Nb3In (P4/mmm) | r²SCAN | volume 18.8 Å3/atom; vs measured: Nb3In (Pm-3n): volume 18.64 Å³/atom (diffraction)
Ge2Sn5Si (Cmm2), +3% biaxial strain in the (001) plane | SevenNet-0 (machine-learned potential) | volume 33.3 Å3/atom
ordered AlAs0.4Sb0.6 (R3m) | GGA-PBEsol | volume 26.6 Å3/atom
Sr2CoCu (R3m) | GGA-PBEsol | volume 28.2 Å3/atom
CaRuRhP2 (I-4m2) | r²SCAN | volume 15.8 Å3/atom
InAl2P2As (I-4m2) | GGA-PBEsol | volume 22.8 Å3/atom
Zr2CN (P4mm) | r²SCAN | volume 12.6 Å3/atom
Ca3SnF2 (Cmcm), +1.6% biaxial strain in the (001) plane | PET-MAD-S 1.6 (machine-learned potential) | volume 23.7 Å3/atom
SrMg5Te6 (C2/m) | GGA-PBEsol | volume 27.5 Å3/atom
La2InCuSi2 (P-6m2) | SCAN | volume 23.4 Å3/atom
Sr3CaBr8 (I4/mmm), +1.5% uniaxial strain along [001] | HSE | volume 33.4 Å3/atom
ordered Mg0.5Zn0.5KF3 (Fm-3m) | GAM | volume 13.7 Å3/atom